Crystal, Symmetry, System, measured, Functional, Remark, Result
zirconium diselenide, -, 2D sheet, -, HSE06@PBE, -, theoretical energy band gap 1.7 eV
molybdenum, Im-3m, at 1.5 GPa, Mo (Im-3m) at ambient pressure: volume = 15.58 Å³/atom (diffraction), DFT (PBEsol), -, volume per atom 15 Å^3/atom
AgBi2S3Br, P21/m, +2.4% uniaxial strain along [100], -, DFT (PBEsol), doubtful, orientationally averaged effective hole mass (harmonic average) 0.495 m₀
Hf2SnGeO8, Immm, at 10 GPa, -, DFT (PBEsol), -, lowest optical-branch frequency at the BZ center (negative for an imaginary mode) -30.22 cm⁻¹
BaZr3O6, R32, -, -, PET-MAD-S 1.6+D3(BJ) (machine-learned potential), -, volume per atom 14 Å^3/atom
Ga2Al3NAs4, I-4m2, -, -, PET-OMat-S (machine-learned potential), -, volume per atom 20 Å^3/atom
ZrMoIr2Si2, Pmc2_1, at 8 GPa, -, CHGNet 0.3.0 (machine-learned potential), -, volume per atom 15 Å^3/atom
RhRu2Ag, P3m1, -, -, AM05, -, volume per atom 14 Å^3/atom